crystal; space group; system; functional; remark; result; expt.
InGaAlN₃; No. 156; -; PET-MAD-S 1.6 (machine-learned potential); -; stiffness matrix element C44 71.84 GPa; -
Zr2GeO6; P-3m1; -; rigid-ion Morse (force field); -; "stiffness matrix element C44 238.9 GPa; Poisson's ratio ν_H in the Hill approximation 0.323; polycrystalline longitudinal elastic wave velocity v_l 8.442 km s⁻¹; polycrystalline shear wave velocity 4.314 km s⁻¹; Θ_D (elastic) 659.6 K"; -
Cu (copper); -; -; rVV10; -; stiffness matrix element C44 74.18 GPa; C44 = 75.4 GPa (single crystal, 298 K, adiabatic)
NaScNi₄Si₂; No. 187; -; PET-OMat-S (machine-learned potential); -; "stiffness matrix element C44 26.25 GPa; Poisson's ratio ν_H in the Hill approximation 0.241; polycrystalline longitudinal elastic wave velocity v_l 4.971 km s⁻¹; polycrystalline shear wave velocity 2.903 km s⁻¹; Θ_D (elastic) 385.9 K"; -
Cs₂SnGeCl₆; No. 123; -; PET-MAD-S 1.6 (machine-learned potential); -; "stiffness matrix element C44 8.52 GPa; Poisson's ratio ν_H in the Hill approximation 0.292; polycrystalline longitudinal elastic wave velocity v_l 3.530 km s⁻¹; polycrystalline shear wave velocity 1.914 km s⁻¹; Θ_D (elastic) 200.1 K"; -
alpha-quartz GeO2; P3221; -; MACE-MPA-0 (machine-learned potential); -; "stiffness matrix element C44 31.98 GPa; Poisson's ratio ν_H in the Hill approximation 0.239; polycrystalline longitudinal elastic wave velocity v_l 4.336 km s⁻¹; polycrystalline shear wave velocity 2.539 km s⁻¹; Θ_D (elastic) 344.8 K"; "C44 = 38.6 GPa (single crystal, Brillouin scattering), longitudinal speed of sound = 4.1 km/s (α-quartz, polycrystal), transverse speed of sound = 2.55 km/s (α-quartz, polycrystal); GeO2 (amorphous): Poisson's ratio = 0.192, Debye temperature = 309 K (low-temperature limit)"
Sn₂GeSiO₈; No. 82; -; SevenNet-l3i5+D3(BJ) (machine-learned potential); -; stiffness matrix element C44 32.03 GPa; -
VCo2Si6; P-3m1; -; MACE-MPA-0 (machine-learned potential); -; stiffness matrix element C44 86.64 GPa; -
Cu₂ScGaO₄; No. 164; -; SevenNet-l3i5 (machine-learned potential); -; stiffness matrix element C44 24.86 GPa; -
BeMn₂S₂Se; No. 156; -; MACE-MPA-0 (machine-learned potential); not the ground state; "stiffness matrix element C44 9.98 GPa; Poisson's ratio ν_H in the Hill approximation 0.341; polycrystalline longitudinal elastic wave velocity v_l 3.897 km s⁻¹; polycrystalline shear wave velocity 1.915 km s⁻¹; Θ_D (elastic) 236.2 K"; -
AuCu₅I₆; No. 156; -; MACE-MPA-0 (machine-learned potential); -; stiffness matrix element C44 10.15 GPa; -
SbScSe2Te; R3m; -; SevenNet-l3i5+D3(BJ) (machine-learned potential); -; "stiffness matrix element C44 18.19 GPa; Poisson's ratio ν_H in the Hill approximation 0.322"; -
MgZnSe₂; No. 156; -; MACE-MPA-0 (machine-learned potential); -; stiffness matrix element C44 17.24 GPa; -
MnFeCo; I4mm; -; MACE-MPA-0 (machine-learned potential); -; "stiffness matrix element C44 126.6 GPa; Poisson's ratio ν_H in the Hill approximation 0.214; polycrystalline longitudinal elastic wave velocity v_l 4.649 km s⁻¹; polycrystalline shear wave velocity 2.803 km s⁻¹; Θ_D (elastic) 412.5 K"; -
GaNbTe2; P-3m1; -; PET-OMAD-S (machine-learned potential); -; "stiffness matrix element C44 21.83 GPa; Poisson's ratio ν_H in the Hill approximation 0.334; polycrystalline longitudinal elastic wave velocity v_l 2.964 km s⁻¹; polycrystalline shear wave velocity 1.479 km s⁻¹; Θ_D (elastic) 170.7 K"; -
Ni₃Pt; No. 221; constrained to the Ni₃Fe lattice; PBEsol; -; "stiffness matrix element C44 198.7 GPa; largest on-site spin moment 0.490 Bohr magnetons; Poisson's ratio ν_H in the Hill approximation 0.333; polycrystalline longitudinal elastic wave velocity v_l 6.155 km s⁻¹; polycrystalline shear wave velocity 3.083 km s⁻¹; Θ_D (elastic) 468.6 K"; -